At the r²SCAN+rVV10 level, ferroelectric lithium niobate in #161 shows a volume of 10 Å³ per atom. When LiNbO3 (R3c) is measured, the volume is 10.62 Å³/atom (300 K, diffraction). According to r²SCAN, CsZn4As3 in #215 has a volume of 26 Å³ per atom. When CsZn4As3 (P4/mmm) is measured, the volume is 23.08 Å³/atom (200 K, diffraction). According to r²SCAN, MgHfRh2 in Fm-3m has a volume of 16 Å³ per atom. At the r²SCAN+rVV10 level, SrHgBiSb in I4/mmm shows a volume of 30 Å³ per atom. At the r²SCAN level, LiZr2RhIn2 in #123 shows a volume of 19 Å³ per atom. At the r²SCAN level, KAlSn in #194 shows a volume of 34 Å³ per atom. At the r²SCAN level, SrPtN in #131 shows a volume of 19 Å³ per atom. At the r²SCAN+rVV10 level, Lu4PbC2Sb in Pmma shows a volume of 20 Å³ per atom.